First-principles data

orthorhombic PbMg$_{2}$SeTe$_{2}$ (Imm2, orthorhombic); PET-OMAD-S (machine-learned potential); average volume per atom 34.8 A^3/atom
hexagonal RuIr (P-6m2, hexagonal); rev-vdW-DF2; average volume per atom 13.9 A^3/atom
rhombohedral ordered LiTa$_{0.5}$Nb$_{0.5}$O$_{3}$ (R3, rhombohedral), under 6 GPa; PBEsol; average volume per atom 10.0 A^3/atom
fluorite-type mercuric fluoride; SevenNet-l3i5+D3(BJ) (machine-learned potential); average volume per atom 14.7 A^3/atom [experiment: volume 14.17 Å³/atom (diffraction)]
tetragonal CaPbTi$_{2}$O$_{6}$ (P4/mmm, tetragonal); r2SCAN; average volume per atom 11.9 A^3/atom
tetragonal TiNb$_{2}$MoCo$_{8}$ (P-4m2, tetragonal); PBE; average volume per atom 12.5 A^3/atom
rhombohedral ordered In$_{0.5}$Ga$_{0.5}$AlO$_{3}$ (R3, rhombohedral), R3 atomic arrangement with 75% mixed pairs; SevenNet-l3i5 (machine-learned potential); average volume per atom 10.1 A^3/atom
Sr2MnS4 (I4/mmm), +1.2% biaxial strain in the (001) plane; PET-OMat-S (machine-learned potential); average volume per atom 23.3 A^3/atom
rhombohedral GeBi$_{2}$Te$_{4}$ (R-3m, rhombohedral), under 2 GPa; GFN1-xTB (tight binding); average volume per atom 27.4 A^3/atom [experiment: GeBi2Te4 (R-3m) at ambient pressure: volume 29.61 Å³/atom (diffraction)]
WMo2N3 (P-6m2), -1% biaxial strain in the (11-20) plane; PBEsol; average volume per atom 9.7 A^3/atom
cubic InBTeF$_{4}$ (F-43m, cubic); SevenNet-l3i5 (machine-learned potential); average volume per atom 18.2 A^3/atom
rhombohedral LaErPAs (R3m, rhombohedral), under uniaxial strain of +1.5% in the [0001] direction; SevenNet-0 (machine-learned potential); average volume per atom 25.8 A^3/atom